Experiment gives Mn2VAl (Fm-3m) an ordered moment of 1.5 μB (for Mn, give or take 0.3, by neutron diffraction). When Heusler Mn2VAl (space group Fm-3m) is calculated with r2SCAN meta-GGA (remark: doubtful), the DOS near E_F (about ±0.4 eV) is 0.430 states/eV per atom, the spin polarization ratio near the Fermi energy is 10.90 % and the largest local magnetic moment (spin contribution) is 3.372 Bohr magnetons.